Calculated properties

crystal, space group, case, functional, remark, result, experiment
Co5Cu3, Fmm2, -1% biaxial strain in the (010) plane, DFT (PBEsol), -, net spin moment 1.0 Bohr magnetons per atom, -
PdSe, "Fm-3m, #225", -, MACE-MPA-0 (machine-learned potential), -, polycrystalline shear modulus in the Voigt-Reuss-Hill approximation 18.05 GPa; Young's modulus E in the Hill approximation 51.21 GPa; relative energy E_rel (reference: P42/m structure) 116.6 meV per atom, -
CdHgTe2, "P-4m2, #115", uniaxial strain ε = +1% along [100], Stillinger-Weber (force field), -, frequency of the lowest Γ-point optical mode (negative values denote imaginary frequencies) 63.63 1/cm, -
BaPbZr2O6, "Amm2, #38", at p = 12 GPa, DFT (r2SCAN), -, cell length a 8.178 Å; unit-cell edge length b 5.796 Å; cell length c 5.827 Å; ρ 7.490 g/cc; ⟨d_NN⟩ 2.139 Å; volume strain ε_V -6.624 %, -
HfSiO4, "Ima2, #46", -, HSE06@PBE, -, calculated energy band gap 6.1 eV, HfSiO4 (amorphous): band gap 6.0 eV
GeSi2, Cm, -1% uniaxial strain along [010], Tersoff (force field), -, cell volume per atom 21 Å³ per atom, -
Zr3TaSe8, "P2/m, #10", -, r²SCAN+D3(BJ), "doubtful: the average over energy may be far from the value at the Fermi level itself, and can even change the other way", density of electronic states g(E) within roughly 0.4 eV on either side of the Fermi level 0.268 states/eV per atom, -
WMoSe4, "Pmma, #51", -, HSE06@PBE, -, calculated energy band gap 1.2 eV, "Mo0.5W0.5Se2 (monolayer, P63/mmc): optical gap 1.57 eV (monolayer, 300 K, photoluminescence)"
SiC, "P3m1, #156", "(10-10) biaxial strain, ε = +2.4%", HSE06@PBE, -, calculated energy band gap 2.4 eV, "unstrained SiC (4H, P63mc): band gap 3.26 eV (below 5 K)"
NdCo4B4, P42/n, -, DFT (PBE), -, cell length a 7.055 Å; cell length c 3.795 Å, "a = 7.07, c = 3.822 Å (diffraction)"
Ni3O4, Fd-3m, at 8 GPa, r²SCAN+rVV10, -, net spin moment 0.0 Bohr magnetons per atom, -
HgSe, P63mc, on the lattice of HgS, HSEsol, -, calculated energy band gap 0.0 eV, unstrained HgSe (F-43m): band gap 0.0 eV (zero-gap material)